mBEEF run on monoclinic boron disulfide (space group P2_1/c), zinc atom occupying a boron lattice site (site 2 of 2), 1/8 substitution finished: calculated maximum gap around the Fermi energy = 2.333 eV, calculated energy of the lowest unoccupied state relative to the highest occupied state = 0.217 eV
PBE0 run on orthorhombic CdZn₅Se₆ (space group C222, orthorhombic) finished: calculated maximum gap around the Fermi energy = 2.783 eV, calculated energy of the lowest unoccupied state relative to the highest occupied state = 2.783 eV [measured: CdZn5Se6 (alloy, F-43m): band gap 2.43 eV (295 K, free-exciton photoluminescence)]